Computed values

When V2Se3Te [P3m1] is calculated with PBE+D3(BJ), the average volume per atom is 20.0 Å3/atom. We ran PET-OMat-S (machine-learned potential) on Ga4PAs3 [I-42m] (under biaxial strain of -4.5% in the (001) plane) and found that its average volume per atom is 21.8 Å3/atom. When InGaBi2 [P3m1] is calculated with DFT (r2SCAN), the average volume per atom is 35.4 Å3/atom. We ran DFT (PBEsol) on Co4HfZrSi4 [C2/m] (+3% [100] uniaxial strain) and found that its average volume per atom is 13.2 Å3/atom. We ran DFT (PBE) on Zr3Sn [Fm-3m] (+4.5% uniaxial strain along [111]) and found that its average volume per atom is 22.8 Å3/atom. Measurements on unstrained Zr3Sn (Pm-3n) find a volume of 22.31 Å³/atom (diffraction). When Cd3ZnTe4 [Cm] (under biaxial strain of +3% in the (001) plane) is calculated with DFT (r2SCAN), the average volume per atom is 34.4 Å3/atom. We ran BLYP on Fe3Sn [P63/mmc] (spin polarization neglected) and found that its average volume per atom is 13.6 Å3/atom. Experiment gives Fe3Sn (P63/mmc) a volume of 13.98 Å³/atom (diffraction). When FeCoB [Pbcm] (+0.75% [001] uniaxial strain) is calculated with DFT (PBE), the average volume per atom is 8.9 Å3/atom. When Ge5Sn3 [P3m1] is calculated with GFN1-xTB (tight binding), the average volume per atom is 27.2 Å3/atom. We ran DFT (PBE) on MnCoPd3Fe3 [P-4m2] and found that its average volume per atom is 13.6 Å3/atom. We ran DFT (PBE) on Dy3FeGe2 [Pnma] and found that its average volume per atom is 22.3 Å3/atom. We ran rigid-ion Morse (force field) on spinel CoCr2O4 [Fd-3m] (-2.4% biaxial strain in the (001) plane) and found that its average volume per atom is 10.3 Å3/atom. Measurements on unstrained CoCr2O4 (Fd-3m) find a volume of 10.34 Å³/atom (diffraction). When awaruite (Ni3Fe) (at 5 GPa) is calculated with MACE-MPA-0 (machine-learned potential), the average volume per atom is 10.9 Å3/atom. Experimentally, Ni3Fe (Pm-3m) at ambient pressure has a volume of 11.14 Å³/atom (diffraction). We ran DFT (LDA) on CuAlF2Cl2 [P4mm] and found that its average volume per atom is 15.6 Å3/atom. We ran DFT (PBEsol) on In2AlP2As [Cm] (+2% [010] uniaxial strain) and found that its average volume per atom is 24.6 Å3/atom. When Ba2TiSnO6 [P4/mmm] (under biaxial strain of -2% in the (110) plane) is calculated with PET-MAD-S 1.6 (machine-learned potential), the average volume per atom is 13.1 Å3/atom.